Simulation summary

rock-salt SrSe in Fm-3m by PBEsol → formation energy -2.07 eV per atom; vs observed: formation enthalpy -385.8 kJ/mol (298 K)
In2SeS in R3m by PBE (remark: doubtful: it includes the strain energy of another functional's geometry) → formation energy -0.52 eV per atom
Ga4P3N in P3m1 by r2SCAN (remark: doubtful: it includes the strain energy of another functional's geometry) → formation energy -0.35 eV per atom
CeIr2Si2 in I4/mmm by PET-OMat-S (machine-learned potential) → formation energy -1.04 eV per atom
LaIrGe3 in I4mm by r2SCAN → formation energy -0.77 eV per atom
BiNbC2 in R3m by PET-OMat-S+D3(BJ) (machine-learned potential) → formation energy 0.84 eV per atom
ordered Sn0.5Ge0.5O2 in Pmn2_1 by SCAN (remark: doubtful: it includes the strain energy of another functional's geometry) → formation energy -1.84 eV per atom
Li2MgAg3 in P-3m1 by PBE → formation energy -0.23 eV per atom
ε-Ti2N in P4_2/mnm by PBEsol → formation energy -1.49 eV per atom; vs observed: formation enthalpy -397.4 kJ/mol (handbook value quoted as experimental)
ScTaS6 in Pm by rev-vdW-DF2 → formation energy -1.15 eV per atom
Li9BiSb2 in Immm by PBEsol → formation energy -0.62 eV per atom
SrZrO3 in Pnma by PBEsol → formation energy -3.40 eV per atom; vs observed: formation enthalpy -422.6 kcal/mol (298 K)
NbSe2 in P6_3/mmc by MACE-MPA-0 (machine-learned potential) (remark: doubtful: it includes the strain energy of another functional's geometry) → formation energy -0.81 eV per atom
Mg2Al3InS8 in R-3m by PET-OMAD-S (machine-learned potential) → formation energy -1.13 eV per atom
Pb4SnSe5 in I4/mmm by PBE → formation energy -0.54 eV per atom
SnPbGe2Se4 in P4/mmm by LDA → formation energy -0.30 eV per atom
ScPO4 in I-4 by PBEsol (remark: doubtful: it includes the strain energy of another functional's geometry) → formation energy -2.90 eV per atom
ordered SrZr0.5Ti0.5O3 in I4/m by PBE → formation energy -3.23 eV per atom
chalcopyrite CdSiAs2 by r2SCAN → formation energy -0.20 eV per atom; vs observed: formation enthalpy -74.5 kJ/mol
antifluorite Li2O by r2SCAN (remark: doubtful: it includes the strain energy of another functional's geometry) → formation energy -1.94 eV per atom; vs observed: formation enthalpy -598 kJ/mol (298 K, Kubaschewski thermochemical tables)
TiVO4 in P2_1 by PBE (remark: doubtful: it includes the strain energy of another functional's geometry) → formation energy -2.66 eV per atom
ordered Sn0.5Ge0.5Sb2Se2Te2 in Cm by optB88-vdW → formation energy -0.21 eV per atom
BiSbSn2O7 in Imma by revPBE+D3(BJ) (remark: doubtful: it includes the strain energy of another functional's geometry) → formation energy -1.44 eV per atom
In2AlP3 in Cc by PBEsol+D3(BJ) (remark: doubtful: it includes the strain energy of another functional's geometry) → formation energy -0.27 eV per atom